Computed values

r2SCAN, for the best-conducting or the mean polarisation run on tetragonal K2Mg2BiSb2 (P4/nmm) finished: first plasmon energy Ep (best-conducting or mean polarisation) = 1.94 eV
r2SCAN run on monoclinic NaSbBr2F2 (C2/c) finished: magnetic moment per atom = 0.00 μ_B/atom
r2SCAN, from the optical spectrum run on monoclinic NbSe4 (C2/c) finished: plasma frequency of the conduction electrons = 2.21 eV
r2SCAN run on orthorhombic ZrTiO4 (P2_12_12) (remark: without LO-TO splitting) finished: ω_max(Γ) = 791 cm⁻¹; vs experiment: ZrTiO4 (alloy, Pbcn): highest zone-centre phonon = 799 cm⁻¹ (Raman spectroscopy)
PBEsol run on trigonal Sn2Sb12P7 (P-3), wavelength: 633, thickness: 10 finished: yellowness (b*) = 2, CIELAB chroma C*ab = 2, fraction of incident solar radiation absorbed by a flat surface = 21 %, luminous transmittance in daylight (10 nm film) = 14 %, width of the photon-energy range with indefinite permittivity = 0.00 eV, reflectivity difference ΔR between polarisations at λ = 633 nm = 1 points
r2SCAN+rVV10 with independent particles and G0W0's gap, at 230 nm run on rhombohedral MgTeCl6 (R-3) finished: birefringence at 230 nm (if below the direct band gap) = 0.317, refractive index n at 230 nm (below the direct band gap) = 2.67
r2SCAN run on rhombohedral NaTaO3 (R3c) finished: V/N = 11.8 Å3/atom; vs experiment: NaTaO3 (Pnma): volume = 12.54 Å³/atom (diffraction)
r2SCAN+rVV10 run on monoclinic SiAs finished: lowest optical phonon frequency ω_opt(Γ) = 68 cm⁻¹, highest optical phonon frequency for q → 0 including the nonanalytic term = 521 cm⁻¹
r2SCAN run on hexagonal ScMg6AlB4 (P-6m2) finished: width of the photon-energy range with indefinite permittivity = 0.00 eV, CIELAB chroma C*ab = 3, perceptual lightness L* = 91, a* (redness/greenness) = 0.00, yellowness (b*) = 3, smallest principal plasma frequency ħω_p = 3.11 eV
r2SCAN run on tetragonal MgRuGe (P4/nmm) finished: V/N = 17.2 Å3/atom
HSE06 run on Li2Be2SbAs (P-4m2) finished: computed bandgap energy = 1.77 eV
PBEsol, harmonic run on hexagonal ScCuGe (P-62m) finished: PBEsol frequency of the lowest zone-center optical mode (imaginary given as negative) = 109 cm⁻¹, ω_max(Γ) (PBEsol, no NAC) = 287 cm⁻¹, lowest cell-doubling zone-boundary phonon frequency from PBEsol (imaginary frequencies given as negative) = 72 cm⁻¹, largest imaginary phonon frequency from PBEsol (shown as negative, 0 if none) = 0 cm⁻¹, upper edge of the PBEsol phonon spectrum = 299 cm⁻¹, average phonon wavenumber in GGA-PBEsol = 182 cm⁻¹
r2SCAN+rVV10 run on monoclinic NaBi5S8 (C2/m) finished: V/N = 25.5 Å3/atom
r2SCAN run on orthorhombic OsSbAs (Pmn2_1) finished: formation energy from the elements = -0.15 eV/atom
HSE06 run on trigonal Bi2S2BrCl (P3m1) finished: computed direct band gap = 2.29 eV
r2SCAN+rVV10, from the optical spectrum run on hexagonal CaB2C6 (P6/mmm) finished: plasma frequency of the conduction electrons = 1.76 eV
rev-vdW-DF2 run on monoclinic GeCl2 (C2/c) finished: density ρ = 2.83 g/cm³
r2SCAN+rVV10 run on cubic Si2O3F2 (P2_13) finished: density ρ = 2.73 g/cm³, cohesive energy of the solid = 6.04 eV/atom
r2SCAN+rVV10 run on Nb2O3Br3 (C2) finished: density ρ = 4.63 g/cm³, formation energy with respect to competing phases = 73 meV per atom, cohesive energy of the solid = 5.32 eV/atom
PBEsol run on Li2MgCl4 (Pc) finished: computed direct band gap = 5.41 eV
r2SCAN run on monoclinic NaAu5Ga3 (C2) finished: magnetic moment per atom = 0.00 μ_B/atom
r2SCAN run on CdZr(BO3)2 (R-3) finished: V/N = 11.0 Å3/atom
HSE06 run on K2SnF6 (P-3m1) finished: computed direct band gap = 7.86 eV, computed energy gap including spin-orbit interaction = 7.86 eV
r2SCAN run on tetragonal MoRh2Zn (P4/mmm) finished: magnetic moment per atom = 0.00 μ_B/atom